Computed values

According to r2SCAN+D3(BJ), a neutral missing Te atom (VTe) in Nb$_{2}$Se$_{3}$Te (P$\bar{6}$m2) (36-atom cell, μ$_{i}$ = μ$_{i}$(pure element)) has an E$_{f}$ of 1.0 eV.
According to GGA-PBEsol, the (001) surface of Hf2CrN3 (Immm) (18.4 Å film) has a surface energy σ of 2.9 J/m².
At the r2SCAN meta-GGA level, Hg$_{2}$Mg$_{3}$STe$_{4}$ (Cm) shows a volume per atom of 32 Å³/atom.
At the GGA-PBEsol level, Fe at the Cu position (FeCu) in TiWNiCu (P4mm) (1/8 substitution) (remark: doubtful) shows a total spin moment per cell of 0.000 μ_B.
At the SOGGA11 level, As at the Ge position (AsGe) in stannite CZGS (1/5 substitution) shows a total spin moment per cell of 0.922 μ_B and a maximum site-projected spin moment of 0.080 μ_B.
At the GGA-PBEsol level, a neutral missing Ni atom (VNi) in Ti$_{2}$CoNi$_{2}$Si$_{10}$ (R$\bar{3}$m) (45-atom host supercell) shows a density of electronic states g(E) within roughly 0.4 eV on either side of the Fermi level of 0.333 states/eV per atom.
At the r2SCAN meta-GGA level, the (110) surface of Ta2WMn (Fm-3m) (6.6 Å film) (remark: doubtful) shows a workfunction of 4.8 eV.
At the r2SCAN meta-GGA level, the (100) surface plane of Ta$_{4}$MoC$_{4}$ (I4/m) (film thickness 10.4 Å) shows a surface energy σ of 2.8 J/m².
According to rVV10, a two-dimensional crystal of Pt$_{4}$S$_{3}$Se$_{5}$ (Cm) (1 monolayer) has a ΔH$_{f}$ of -0.3 eV per atom.
According to MGGAC, As at the O position (AsO) in a sheet of germanium(II) oxide (x_As = 6.25%) has a workfunction of 5.5 eV.
According to LAK, CaMg2Pt (Pnma) has a density of electronic states g(E) within roughly 0.4 eV on either side of the Fermi level of 0.451 states/eV per atom.
At the r2SCAN+SOC level, Au4Al (P213) shows a density of electronic states g(E) within roughly 0.4 eV on either side of the Fermi level of 0.255 states/eV per atom.
According to HSE06 hybrid DFT, In at the Ga position (InGa) (8-fold site) in MgNi$_{4}$Ga$_{3}$ (R$\bar{3}$m) (1/12 substitution) has a substitution energy E$_{sub}$ of 0.8 eV.
According to HSE06 hybrid DFT, CsRb2TcO4 (I-42m) (remark: doubtful: the cell and its end members may not have kept one structure) has an enthalpy of mixing ΔH$_{mix}$ from the I$\bar{4}$2m end members Cs$_{3}$TcO$_{4}$ and Rb$_{3}$TcO$_{4}$ of -9.068 meV atom⁻¹.
According to PET-OMat-S (machine-learned potential), the (010) surface plane of Sr$_{6}$S$_{5}$Se (C2/m) (film thickness 6.4 Å) has a surface energy σ of 0.9 J/m².
According to r2SCAN+rVV10, the (110) surface plane of CsInBr$_{3}$ (Fm$\bar{3}$m) (film thickness 8.0 Å) has an electron affinity of 3.8 eV.
According to optPBE-vdW, the (010) surface plane of TaNb$_{3}$Mo (P$\bar{1}$) (film thickness 10.3 Å) (remark: doubtful: it includes the strain energy of another functional's geometry) has a surface energy σ of 2.5 J/m².
At the r2SCAN meta-GGA level, a neutral missing Br atom (VBr) (site 2 of 2) in Ag$_{4}$Br$_{3}$I (I$\bar{4}$2m) (32-atom host supercell) (remark: doubtful: the moment doesn't fit the electron count, so bands are partly filled on this k-mesh) shows a total spin moment per cell of 0.751 μ_B and a maximum site-projected spin moment of 0.052 μ_B.
According to HSE06 hybrid DFT, a neutral Pd vacancy in Mg5Pd (P4/mmm) (24-atom cell, Pd-rich) (remark: doubtful: it includes the strain energy of another functional's geometry) has an E$_{f}$ of 2.0 eV.
At the r2SCAN meta-GGA level, BaIr2In5 (Immm) shows a volume per atom of 24 Å³/atom.
According to rVV10, TaSe2 (R-3m) has a volume per atom of 23 Å³/atom. When TaSe2 (P63/mmc) is measured, the volume is 21.58 Å³/atom (diffraction).
At the r2SCAN+rVV10 level, a neutral Te vacancy (site 2 of 3) in TiPtSTe3 (P3m1) (24-atom cell) shows a density of electronic states g(E) within roughly 0.4 eV on either side of the Fermi level of 0.578 states/eV per atom, a spin polarization near E$_{F}$ of 20.68 %, a total spin moment per cell of 0.546 μ_B and a maximum site-projected spin moment of 0.292 μ_B.
According to GGA-PBEsol, Y$_{6}$AuSe$_{5}$ (C2/m) has a ΔH$_{f}$ of -1.7 eV per atom.
According to HSE06+D3, germanium monosulfide (Imma) has a volume per atom of 27 Å³/atom. Experiment gives GeS (Pnma) a volume of 20.54 Å³/atom (diffraction).
According to HSE06 hybrid DFT, Al$_{2}$B$_{4}$AsP$_{3}$Sb$_{2}$ (Cm) has a bulk modulus B$_{0}$ of 109 GPa.
At the HSE06+D3(BJ) level, a sheet of Ga4S3Te3 (Cm) (2 layers) (remark: doubtful) shows a workfunction of 5.1 eV.
At the WC level, Ru at the Rh position (RuRh) (11-fold site) in SrRh$_{6}$Sb$_{3}$As (P$\bar{6}$m2) (1/18 substitution) (remark: doubtful: it includes the strain energy of another functional's geometry) shows a substitution energy E$_{sub}$ of 0.6 eV.
According to DFT-LDA, the (11$\bar{2}$0) surface plane of CoPd$_{2}$Ni (R3m) (film thickness 4.0 Å) has a workfunction of 4.7 eV.
At the mBEEF level, a neutral missing W atom (VW) (site 3 of 3) in W$_{3}$Rh$_{5}$ (Amm2) (32-atom host supercell) shows a density of electronic states g(E) within roughly 0.4 eV on either side of the Fermi level of 0.756 states/eV per atom.
At the SOGGA11 level, Se substituting for P in La8P3NS3 (R-3m) (1 in 6) shows a density of electronic states g(E) within roughly 0.4 eV on either side of the Fermi level of 0.612 states/eV per atom.
At the GGA-PBEsol level, Cs$_{2}$H$_{2}$SSe (P1) shows a theoretical largest E$_{g}$ near the Fermi energy of 2.861 eV and a theoretical E$_{gap}$ (HOMO-LUMO) of 2.861 eV.
At the HSE12 level, the (11$\bar{2}$0) surface plane of MgZnS$_{2}$ (P3m1) (film thickness 3.9 Å) (remark: doubtful: it includes the strain energy of another functional's geometry) shows a surface energy σ of 0.4 J/m².